First-principles data

Calculations on B4N3P in Cm (-0.5% biaxial strain in the (001) plane) with hybrid DFT (HSE06) yield a theoretical minimum direct energy gap of 2.024 eV.
With DD-RSH-CAM, we obtain for KCl2 in I4/mmm a theoretical minimum direct energy gap of 6.982 eV.
With M06, we obtain for tetragonal silicon disulfide (+1.6% (110) biaxial strain) a theoretical minimum direct energy gap of 5.111 eV.
Calculations on Ga2SiS in I-42d with DFT (r2SCAN) yield a theoretical minimum direct energy gap of 1.866 eV.
With r2SCAN+D3(BJ), we obtain for solid hydrogen peroxide (HO) (at 2 gigapascals) a theoretical minimum direct energy gap of 5.489 eV.
Calculations on Te4Sb3AsBr4 in Cm (on the lattice of Te4Sb3AsI4) with rVV10 yield a theoretical minimum direct energy gap of 0.844 eV.
Calculations on chalcostibite copper antimony disulfide in Pnma (ε_biax = -1.5% in the (001) plane, all other strains zero) with r2SCAN0 yield a theoretical minimum direct energy gap of 2.579 eV. As measured, unstrained CuSbS2 (Pnma) has a smallest direct gap of 1.6 eV (300 K, optical absorption).
Calculations on Ge2Sn4Se5Te in P3m1 (-1.5% biaxial strain in the (11-20) plane) with hybrid DFT (HSE06) yield a theoretical minimum direct energy gap of 0.405 eV.
With hybrid DFT (HSE06), we obtain for LaO8V2Y in I-4m2 (at 3 gigapascals) a theoretical minimum direct energy gap of 4.661 eV.
Calculations on copper(I) tetracyanoborate in P-43m (-0.8% (001) biaxial strain) with evGW@r2SCAN yield a theoretical minimum direct energy gap of 6.477 eV.
With LDA (VWN), we obtain for Mg3O5Sr2 in Immm a theoretical minimum direct energy gap of 1.851 eV.
Calculations on h-boron nitride (uniaxial strain ∥ [1-100]: -1.5%) with hybrid DFT (HSE06) yield a theoretical minimum direct energy gap of 6.038 eV. Experimentally, BN (hexagonal (layered), P63/mmc) has a smallest direct gap of 6.42 eV (film, 300 K, photocurrent excitation spectroscopy).